First-principles data

Al2InGaTe3Se (No. 71), (010) surface plane, 14.6 Å thick film by DFT-r2SCAN => work function Φ 4.19 eV
ordered In0.25Ga0.75Se (No. 156), sulfur dopant on a selenium site (site 3 of 4), 1 out of 16 by PET-OMat-S (machine-learned potential) (remark: doubtful: it includes the strain energy of another functional's geometry) => substitution energy -0.03 eV
rutile hafnium oxide, neutral missing oxygen atom, 24-atom simulation cell, Hf-rich chemical potentials by MACE-MPA-0+D3(BJ) (machine-learned potential) => E_f 0.85 eV
Al4BiAs2Sb (No. 160), (11-20) surface plane, 6.4 Å thick film by DFT-PBE => IP 4.88 eV
TiSSe (No. 156), 2D sheet, 4L by PBE+D3(BJ) => cleaving energy 0.56 J m-2
BeZnGe2As2P2 (No. 5) by PBE+D3 => electron effective mass m* 0.21 m0
WZrS3Se (P3m1), neutral Zr-on-W antisite, 24-atom cell, from the pure elements by r²SCAN+D3(BJ) => E_f -1.91 eV
tetragonal BiOI (P4/nmm) by PBE+D3(BJ) => cell parameter a 4.000 Å, c-axis length 9.110 Å, ρ 8.019 g/cm^3, average nearest-neighbor distance ⟨dNN⟩ 2.690 Å, average interlayer spacing 9.110 Å; vs experimental value: a = 4.018, c = 9.168 Å (tetragonal), density 7.92 g/cm³
Cs2SnI6 (Fm-3m) by PBE0@PBE => computed largest eigenvalue gap in the neighborhood of the Fermi level 2.482 eV, computed ε(lowest unoccupied) − ε(highest occupied) 1.696 eV
Ru-Co-Ni-Al compound RuCoNiAl (No. 216), (110) surface plane, 4.1 Å thick film by DFT-PBEsol => total magnetic moment per atom 0.64 μB per atom
InAl2AsSb2 (No. 8), (010) surface plane, 4.4 Å thick film by PBE+D4 (remark: doubtful: it includes the strain energy of another functional's geometry) => γ_surf 0.60 J m-2
orthorhombic lanthanum indate (No. 62) by DFT-PBE => cell parameter a 6.011 Å, unit cell dimension b 8.347 Å, c-axis length 5.770 Å; vs experimental value: a = 5.933, b = 8.22, c = 5.712 Å (powder XRD, on the paper's own axes)
ordered Sb2S1.5Te1.5 (No. 1), bismuth dopant on a tellurium site (site 3 of 3), 1 out of 9 by optB88-vdW (remark: doubtful: it includes the strain energy of another functional's geometry) => substitution energy 0.61 eV
SnSeS, 2D sheet by MACE-MPA-0 (machine-learned potential) => formation energy -0.37 eV atom⁻¹
Si3Sn2C (No. 150) by DFT-PBEsol (remark: doubtful) => orientationally averaged electronic relative permittivity εr,∞ 17.56, mean long-wavelength refractive index 4.190
Ta3V2C5 (tantalum vanadium carbide) (No. 71), (001) surface plane, 7.7 Å thick film by DFT-PBEsol => average nearest-neighbor distance ⟨dNN⟩ 2.116 Å, slab thickness d between the centres of the outermost atoms 6.093 Å, shortest interatomic contact 2.047 Å
Ga2AlNP2 (Cm), (010) surface, 5.5 Å film by PBE0@PBE => computed band-gap energy 2.32 eV
MoTe2 (P21/m) by PBE+D3(BJ) => mean atomic volume 24.0 Å³/atom; vs experimental value: MoTe2 (P63/mmc): volume 24.96 Å³/atom (diffraction)
NbW2MoS8 (niobium tungsten molybdenum sulfide) (No. 187) by GFN1-xTB (tight binding) (remark: doubtful: it relaxed to a cell whose proportions differ from the given one's by over 8%) => electronic DOS in a window of about ±0.4 eV centered on the Fermi energy 0.240 states/eV per atom
Ir-Co-Al compound IrCoAl2 (No. 225), (110) surface plane, 8.3 Å thick film by RPBE => electronic DOS in a window of about ±0.2 eV centered on the Fermi energy 0.608 states/eV per atom
ordered Sc0.8In0.2N (No. 71) by SevenNet-0+D3(BJ) (machine-learned potential) => isotropic shear modulus μ (Hill approximation) 103.4 GPa, modulus of elasticity (Hill average) 263.2 GPa
Mo (Im-3m), (110) surface, 20.1 Å film by DFT-PBE => electronic DOS in a window of about ±0.2 eV centered on the Fermi energy 0.769 states/eV per atom
GaSc2Al3N6 (gallium scandium aluminum nitride) (No. 38), carbon dopant on a nitrogen site (site 3 of 6), 8.33% C substitution by DFT-PBEsol => computed largest eigenvalue gap in the neighborhood of the Fermi level 1.267 eV, computed ε(lowest unoccupied) − ε(highest occupied) 0.000 eV
ordered Ge0.4Si0.6 (No. 8) by DFT-PBEsol => cell parameter a 6.759 Å, unit cell dimension b 19.52 Å, c-axis length 3.910 Å
alpha-quartz germanium dioxide (No. 154) by PET-OMAD-S (machine-learned potential) => mean atomic volume 13.6 Å³/atom; vs experimental value: volume 13.54 Å³/atom (298 K, diffraction)
CsCl-type SrCd, calcium dopant on a strontium site, 1 out of 16 by DFT-r2SCAN => electronic DOS in a window of about ±0.4 eV centered on the Fermi energy 0.697 states/eV per atom
C, sheet, under +1.5% of biaxial strain in its plane by DFT-PBEsol => cell parameter a 2.498 Å, vertical distance between the top and bottom atoms 0.000 Å
Nb6AlSiC4 (P-6m2), B substituting for C (site 2 of 2), 1 in 16 by DFT-PBEsol => substitution energy -0.01 eV
NbSSe (No. 164), 2D sheet, number of layers: 1 by vdW-DF-cx => electronic DOS in a window of about ±0.2 eV centered on the Fermi energy 0.911 states/eV per atom
vacancy-ordered double perovskite Cs2PtCl6 (Fm-3m), neutral Pt vacancy, 36-atom cell by DFT (LDA) => M_tot per cell 4.002 μB, maximum atom-resolved spin moment 0.622 μB
ordered NiGe0.5Si0.5 (No. 31), (010) surface plane, 15.7 Å thick film by DFT (LDA) => electronic DOS in a window of about ±0.2 eV centered on the Fermi energy 0.425 states/eV per atom
GeH (germanium monohydride) (No. 164), 2D sheet, 2L by r²SCAN+rVV10 => IP 5.01 eV